First-principles data

## InAl2N3 [I-4m2]
PET-OMat-S (machine-learned potential) results
lattice thermal conductivity at 300 K, averaged over x, y and z: 83.32 W/mK
phonon thermal conductivity κ_ph in the plane normal to c at 300 K: 101.6 W/mK
mean κ_lat of the monoisotopic crystal at T = 300 K: 83.81 W/mK

## zinc-blende AlP
PBEsol results
lattice thermal conductivity at 300 K, averaged over x, y and z: 85.60 W/mK
mean κ_lat of the monoisotopic crystal at T = 300 K: 85.60 W/mK
expt.: thermal conductivity 92 W/(m K) (cubic)

## 6H-SiC [P63mc], -0.8% uniaxial strain along [0001]
PET-OMAD-S (machine-learned potential) results
lattice thermal conductivity at 300 K, averaged over x, y and z: 369.5 W/mK
phonon thermal conductivity κ_ph in the plane normal to c at 300 K: 417.2 W/mK
lattice thermal conductivity κ_L along c at 300 K: 274.0 W/mK
mean κ_lat of the monoisotopic crystal at T = 300 K: 416.1 W/mK
expt.: SiC (6H, P63mc): thermal conductivity 4.9 W/(cm K) (single crystal, in the basal plane, 300 K, n-type, N impurity 1e17 per cm3, longitudinal heat flow); unstrained SiC (6H, P63mc): thermal conductivity 4.9 W/(cm K) (298 K), thermal conductivity 273 W/(m K) (single crystal, along c, 300 K, semi-insulating)

## cubic BaCl2, at 4 GPa
PET-MAD-S 1.6 (machine-learned potential) results
lattice thermal conductivity at 300 K, averaged over x, y and z: 6.931 W/mK
mean κ_lat of the monoisotopic crystal at T = 300 K: 7.056 W/mK

## 3R-CuScO2
PBEsol results
remark: doubtful
lattice thermal conductivity at 300 K, averaged over x, y and z: 14.33 W/mK
lattice thermal conductivity κ_L along c at 300 K: 15.29 W/mK
mean κ_lat of the monoisotopic crystal at T = 300 K: 14.50 W/mK

## InAl2Sb3 [I-4m2]
PET-OMAD-S (machine-learned potential) results
lattice thermal conductivity at 300 K, averaged over x, y and z: 12.75 W/mK
phonon thermal conductivity κ_ph in the plane normal to c at 300 K: 14.29 W/mK
mean κ_lat of the monoisotopic crystal at T = 300 K: 12.85 W/mK

## GeC [R-3m]
PET-MAD-S 1.6 (machine-learned potential) results
lattice thermal conductivity at 300 K, averaged over x, y and z: 103.5 W/mK
phonon thermal conductivity κ_ph in the plane normal to c at 300 K: 119.2 W/mK
lattice thermal conductivity κ_L along c at 300 K: 72.30 W/mK
mean κ_lat of the monoisotopic crystal at T = 300 K: 177.6 W/mK

## B4PN3 [P-43m]
PET-OMat-S (machine-learned potential) results
lattice thermal conductivity at 300 K, averaged over x, y and z: 125.8 W/mK
mean κ_lat of the monoisotopic crystal at T = 300 K: 139.6 W/mK

## antifluorite Li2Te [Fm-3m], at 4.5 GPa
PET-OMat-S (machine-learned potential) results
lattice thermal conductivity at 300 K, averaged over x, y and z: 12.24 W/mK
mean κ_lat of the monoisotopic crystal at T = 300 K: 13.14 W/mK

## rhombohedral BaTiO3, +3% uniaxial strain along [0001]
PET-MAD-S 1.6 (machine-learned potential) results
lattice thermal conductivity at 300 K, averaged over x, y and z: 8.905 W/mK
phonon thermal conductivity κ_ph in the plane normal to c at 300 K: 9.539 W/mK
lattice thermal conductivity κ_L along c at 300 K: 7.638 W/mK
mean κ_lat of the monoisotopic crystal at T = 300 K: 8.950 W/mK
expt.: unstrained BaTiO3 (P4mm): thermal conductivity 3 W/(m K) (ceramic), thermal conductivity 5.5 W/(m K) (in the basal plane, 300 K, steady state), thermal conductivity 4 W/(m K) (along c, 300 K, steady state)

## GaAl2N3 [P-3m1]
PBEsol results
remark: doubtful
lattice thermal conductivity at 300 K, averaged over x, y and z: 19.21 W/mK
phonon thermal conductivity κ_ph in the plane normal to c at 300 K: 20.48 W/mK
lattice thermal conductivity κ_L along c at 300 K: 16.69 W/mK
mean κ_lat of the monoisotopic crystal at T = 300 K: 19.32 W/mK

## rorisite (CaFCl) [P4/nmm], +1.5% biaxial strain in the (001) plane
PET-OMat-S (machine-learned potential) results
lattice thermal conductivity at 300 K, averaged over x, y and z: 2.033 W/mK
phonon thermal conductivity κ_ph in the plane normal to c at 300 K: 2.401 W/mK
lattice thermal conductivity κ_L along c at 300 K: 1.296 W/mK
mean κ_lat of the monoisotopic crystal at T = 300 K: 2.043 W/mK

## antifluorite Na2Se
PET-OMat-S (machine-learned potential) results
lattice thermal conductivity at 300 K, averaged over x, y and z: 3.431 W/mK
mean κ_lat of the monoisotopic crystal at T = 300 K: 3.464 W/mK

## HfNiSi [F-43m]
PET-OMat-S (machine-learned potential) results
remark: doubtful
lattice thermal conductivity at 300 K, averaged over x, y and z: 31.86 W/mK
mean κ_lat of the monoisotopic crystal at T = 300 K: 32.47 W/mK

## cubic BAs [F-43m], at 3 GPa
PBEsol results
lattice thermal conductivity at 300 K, averaged over x, y and z: 1206 W/mK
mean κ_lat of the monoisotopic crystal at T = 300 K: 1379 W/mK
expt.: BAs (F-43m) at ambient pressure: thermal conductivity 1320 W/(m K) (295 K)

## BAlP2 [R3m]
PET-MAD-S 1.6 (machine-learned potential) results
lattice thermal conductivity at 300 K, averaged over x, y and z: 78.80 W/mK
phonon thermal conductivity κ_ph in the plane normal to c at 300 K: 75.74 W/mK
lattice thermal conductivity κ_L along c at 300 K: 84.92 W/mK
mean κ_lat of the monoisotopic crystal at T = 300 K: 80.05 W/mK

## rutile SnO2 [P42/mnm], +3% biaxial strain in the (001) plane
PET-OMat-S (machine-learned potential) results
lattice thermal conductivity at 300 K, averaged over x, y and z: 28.39 W/mK
phonon thermal conductivity κ_ph in the plane normal to c at 300 K: 19.33 W/mK
lattice thermal conductivity κ_L along c at 300 K: 46.51 W/mK
mean κ_lat of the monoisotopic crystal at T = 300 K: 29.73 W/mK
expt.: unstrained SnO2 (P42/mnm): thermal conductivity 30.3 W/(m K) (ceramic, 311 K, 98% SnO2, bulk density 6.62 g/cm3), thermal conductivity 98 W/(m K) (along c, 300 K); unstrained SnO2 (rutile, P42/mnm): thermal conductivity 55 W/(m K) (in the basal plane)

## antifluorite Li2Se [Fm-3m], +1% uniaxial strain along [111]
PET-MAD-S 1.6 (machine-learned potential) results
lattice thermal conductivity at 300 K, averaged over x, y and z: 10.75 W/mK
phonon thermal conductivity κ_ph in the plane normal to c at 300 K: 10.95 W/mK
lattice thermal conductivity κ_L along c at 300 K: 10.35 W/mK
mean κ_lat of the monoisotopic crystal at T = 300 K: 11.67 W/mK

## InGaN2 [P-4m2]
PET-MAD-S 1.6 (machine-learned potential) results
lattice thermal conductivity at 300 K, averaged over x, y and z: 70.56 W/mK
phonon thermal conductivity κ_ph in the plane normal to c at 300 K: 78.94 W/mK
lattice thermal conductivity κ_L along c at 300 K: 53.78 W/mK
mean κ_lat of the monoisotopic crystal at T = 300 K: 74.57 W/mK

## zinc-blende BP, -1.2% biaxial strain in the (001) plane
PBEsol results
lattice thermal conductivity at 300 K, averaged over x, y and z: 570.7 W/mK
phonon thermal conductivity κ_ph in the plane normal to c at 300 K: 570.4 W/mK
lattice thermal conductivity κ_L along c at 300 K: 571.5 W/mK
mean κ_lat of the monoisotopic crystal at T = 300 K: 645.1 W/mK
expt.: unstrained BP (F-43m): thermal conductivity 350 W/(m K) (300 K), thermal conductivity 490 W/(m K) (295 K, time-domain thermoreflectance); unstrained BP (zincblende, F-43m): thermal conductivity 460 W/(m K)

## NaInO2 [R-3m], +0.5% uniaxial strain along [0001]
PET-OMat-S (machine-learned potential) results
lattice thermal conductivity at 300 K, averaged over x, y and z: 8.009 W/mK
phonon thermal conductivity κ_ph in the plane normal to c at 300 K: 10.32 W/mK
lattice thermal conductivity κ_L along c at 300 K: 3.390 W/mK
mean κ_lat of the monoisotopic crystal at T = 300 K: 8.016 W/mK

## TiSiO4 [I-4m2], -1.2% uniaxial strain along [110]
PET-OMat-S (machine-learned potential) results
lattice thermal conductivity at 300 K, averaged over x, y and z: 17.93 W/mK
phonon thermal conductivity κ_ph in the plane normal to c at 300 K: 17.93 W/mK
lattice thermal conductivity κ_L along c at 300 K: 17.93 W/mK
mean κ_lat of the monoisotopic crystal at T = 300 K: 18.03 W/mK

## marcasite-type FeSe2 [Pnnm], at 2 GPa
PET-OMat-S (machine-learned potential) results
lattice thermal conductivity at 300 K, averaged over x, y and z: 29.72 W/mK
mean κ_lat of the monoisotopic crystal at T = 300 K: 35.71 W/mK
expt.: FeSe2 (Pnnm) at ambient pressure: thermal conductivity 7.96 W/(m K) (polycrystal, 99.7% dense, 300 K, less the electrons' part, laser flash)

## hexagonal LiO [P63/mmc]
PET-MAD-S 1.6+D3(BJ) (machine-learned potential) results
lattice thermal conductivity at 300 K, averaged over x, y and z: 8.658 W/mK
phonon thermal conductivity κ_ph in the plane normal to c at 300 K: 9.515 W/mK
lattice thermal conductivity κ_L along c at 300 K: 6.945 W/mK
mean κ_lat of the monoisotopic crystal at T = 300 K: 8.779 W/mK